CsCl-type NaH by HSE06 => computed band gap 1.89 eV
Sc2In2C (P-3m1) by r2SCAN+rVV10 => computed band gap 0.00 eV
Pt4Ge3Te5 (P1), spin polarization neglected by r2SCAN+rVV10 => computed band gap 0.00 eV
ordered Ge0.5Si0.5Se2 (I-4) by HSE06 => computed band gap 2.34 eV
Li5PbGa3F18 (P321) by r2SCAN+rVV10 => computed band gap 2.93 eV
Li13InNb14O28 (P-3) by HSE06 with spin-orbit coupling => computed band gap 1.73 eV
monazite-type BiPO4 (P21/c) by DD-RSH-CAM with spin-orbit coupling => computed band gap 5.84 eV [experimental value: optical gap 3.8 eV (from a Tauc plot for an indirect gap, at an unstated temperature, by diffuse reflectance, on a powder)]
CsZn2AlTe4 (C2221) by HSE06+D3 => computed band gap 2.11 eV
Be2GeSiN4 (Pmc21) by r2SCAN => computed band gap 4.61 eV
BiAs3O6 (P-1) by HSE06 => computed band gap 3.90 eV
HfPt (P63/mmc) by r2SCAN => computed band gap 0.00 eV
TeSe4 (Cc) by HSE06 => computed band gap 1.23 eV [experimental value: TeSe4 (amorphous): optical gap 1.48 eV (film, 298 K, Tauc plot)]
CaF2 (P42/mnm) by HSE06 => computed band gap 8.98 eV [experimental value: CaF2 (fluorite, Fm-3m): band gap 12.0 eV]
In32Sb2Te15S31 (P1) by HSEsol => computed band gap 1.78 eV
Sn3O2Br2 (P21/m) by HSE06 => computed band gap 0.85 eV
Ca3Cd7(OH)10Cl10 (P2/m) by HSE06+D3 => computed band gap 2.64 eV
ThSi3N (P-3m1) by HSE06 => computed band gap 0.91 eV
BaVO3Br (Pnma) by r2SCAN0 => computed band gap 4.69 eV
PbSn3(SO4)4F8 (P1) by HSE06 => computed band gap 3.42 eV
La3MgN (Pm-3m) by r2SCAN+rVV10 => computed band gap 0.00 eV
Sn2Ta2O7 (P41212) by r2SCAN => computed band gap 1.86 eV
rock-salt SnSe (Fm-3m) by HSE06 (remark: without spin-orbit coupling) => computed band gap 0.00 eV [experimental value: SnSe (orthorhombic distorted rocksalt): band gap 0.9 eV]
SrCu2(BO3)2 (I-42m) by HSE06 => computed band gap 3.84 eV
TiNi15Cu14H16 (P1) by HSE06 => computed band gap 0.00 eV